Computed values

| compound | symmetry | case | functional | remark | result | measured |
|---|---|---|---|---|---|---|
| YScIn2N4 | R-3m | - | LDA | - | calculated band gap 1.90 eV | - |
| NbCo2Ga | P4/mmm | - | r²SCAN | - | resistivity from phonons at 300 K (in the basal plane) 16.44 μΩ cm; resistivity from phonons at 300 K (along c) 14.74 μΩ cm; electron-phonon coupling constant λ 0.720; electrons' mean free path at 300 K 8.216 nm | - |
| ordered Sn0.5Ge0.25Si0.25 | P-4m2 | - | GGA-PBEsol | without LO-TO splitting | top optical phonon 328 cm-1 | - |
| ordered Si0.5Ge0.5 | R-3m | - | HSE06 | - | calculated smallest direct gap 1.226 eV | - |
| cubic rhenium trioxide | Pm-3m | external pressure of 10 GPa | SevenNet-0 (machine-learned potential) | - | lowest optical phonon at the zone centre (negative if imaginary) 107.1 cm⁻¹ | - |
| niobium indium carbide MAX phase | - | - | GGA-PBEsol | - | density 8.381 g/cm³; mean distance to the nearest neighbour 2.384 Å; lattice constant a 3.158 Å; lattice constant c 14.34 Å; mean distance from the Nb site to its 3 nearest neighbours 2.174 Å | density = 8.3 g/cm³ (theoretical density from lattice parameters), a = 3.172, c = 14.37 Å (powder) |
| LaCu2 | P6/mmm | uniaxial strain ∥ [0001]: +0.8% | r²SCAN | - | resistivity times mean free path, ρλ (in the basal plane) 10.03 10⁻¹⁶ Ω m²; resistivity times mean free path, ρλ (along c) 15.81 10⁻¹⁶ Ω m²; energy relative to the unstrained cell 0.157 meV/atom; uniaxial stress, positive in tension 0.387 GPa | - |
| rock-salt lanthanum antimonide | Fm-3m | (001)-plane biaxial strain: -2% | PBE+D3 | - | mean Fermi velocity 4.980 10⁵ m/s; Drude plasma energy (mean over directions) 1.745 eV; Drude plasma energy (in the basal plane) 1.762 eV; Drude plasma energy (along c) 1.709 eV; resistivity times mean free path, ρλ (mean over directions) 86.51 10⁻¹⁶ Ω m²; resistivity times mean free path, ρλ (in the basal plane) 84.58 10⁻¹⁶ Ω m² | - |
| 3C-SiC | F-43m | - | GGA-PBE | - | volume 10.6 Å³/atom | volume = 10.35 Å³/atom (diffraction) |
| TiMo | Pm-3m | - | r²SCAN | - | energy of formation -0.01 eV/atom | - |
| B2 ruthenium monosilicide | - | - | PET-OMAD-S (machine-learned potential) | without LO-TO splitting | top optical phonon 241 cm-1 | - |
| In2ScN3 | P-3m1 | - | GGA-PBEsol | doubtful | static permittivity 39.7 | - |
| w-boron nitride | P6_3mc | strained +0.75% in shear between [11-20] and [0001] | GGA-PBEsol | without LO-TO splitting | top optical phonon 1117 cm-1 | unstrained BN (hexagonal, AA' stacking, P63/mmc): highest zone-centre phonon = 1366 cm⁻¹ (Raman spectroscopy) |
| hexagonal lanthana | - | external pressure of 10 GPa | GGA-PBEsol | - | lattice constant a 3.861 Å; lattice constant c 5.728 Å; density 7.316 g/cm³; mean distance to the nearest neighbour 2.377 Å; shortest distance from La to its first shell of neighbours 2.317 Å; longest distance from La to its first shell of neighbours 2.615 Å | La2O3 (P-3m1) at ambient pressure: a = 3.938 Å; La2O3 (hexagonal, P-3m1) at ambient pressure: density = 6.51 g/cm³ (X-ray) |
| rock-salt titanium mononitride | Fm-3m | +3.6% [001] uniaxial strain, lateral dimensions fixed | MEAM (force field) | - | energy relative to the unstrained cell 21.74 meV/atom; uniaxial stress, positive in tension 19.14 GPa | - |
| Hf2ZrNbN4 | I-4m2 | - | GGA-PBEsol | - | phonon-limited resistivity at 300 K 28.8 μΩ cm | - |
| potassium bismuth sulfide | R-3m | - | GW (G₀W₀@PBE) | - | calculated smallest direct gap 2.520 eV | KBiS2 (alloy, Fm-3m): band gap = 1.23 eV (diffuse reflectance) |
| delta-WN | P-6m2 | - | GGA-PBEsol | - | elastic Debye temperature 513.4 K | - |
| rock-salt scandium antimonide | Fm-3m | external pressure of 3 GPa | BLYP | - | volume 25.7 Å³/atom | ScSb (Fm-3m) at ambient pressure: volume = 25.14 Å³/atom (diffraction) |
| cesium auride | Pm-3m | -3.6% [001] uniaxial strain, lateral dimensions fixed | GGA-PBE | - | hole mass (harmonic mean over directions) 0.131 m_e | - |
| Mg2Sb | Fm-3m | - | LDA | without LO-TO splitting | top optical phonon 190 cm-1 | - |
| MoRuCo2 | P4/mmm | on the lattice of TaRuCo2 | GGA-PBEsol | - | mean distance to the nearest neighbour 2.604 Å; mean distance from the Mo site to its 12 nearest neighbours 2.607 Å | - |
| SrMg2Sb2 | P-3m1 | on the lattice of SrMg2Bi2 | BLYP | - | calculated smallest direct gap 1.266 eV | - |
| rutile-type ruthenium(IV) oxide | - | - | GGA-PBEsol | - | lattice constant a 4.466 Å; lattice constant c 3.092 Å; density 7.166 g/cm³; mean distance to the nearest neighbour 1.933 Å; shortest distance from O to its first shell of neighbours 1.933 Å; longest distance from O to its first shell of neighbours 1.972 Å | a = 4.51, c = 3.11 Å (tetragonal), density = 7 g/cm³ |
| beta-sodium azide | - | uniaxial strain ∥ [0001]: +3% | HSE06@PBE | - | calculated smallest direct gap 5.608 eV | - |
| GeSi3 | P3m1 | -3% biaxial strain in the (0001) plane | GGA-PBEsol | - | elastic Debye temperature 524.2 K | - |
| Li2RhGa | F-43m | - | GGA-PBEsol | - | density 5.980 g/cm³; mean distance to the nearest neighbour 2.562 Å; lattice constant a 5.917 Å; mean distance from the Rh site to its 8 nearest neighbours 2.562 Å | a = 6.032 Å (diffraction) |
| CaMg2As2 | P-3m1 | fixed CaMg2Sb2 cell | GLLB-SC | - | calculated smallest direct gap 2.092 eV | - |
| ZrTaNb2N4 | P4mm | - | PET-OMat-S (machine-learned potential) | - | energy of formation -1.17 eV/atom | - |
| elemental silver | Fm-3m | - | SCC-DFTB (tight binding) | - | volume 19.3 Å³/atom | volume = 17.06 Å³/atom (diffraction) |
| NaLi2P | Fm-3m | - | GGA-PBEsol | without LO-TO splitting | top optical phonon 350 cm-1 | - |
| alpha-tin | - | - | LDA | - | volume 34.3 Å³/atom | volume = 34.19 Å³/atom (diffraction) |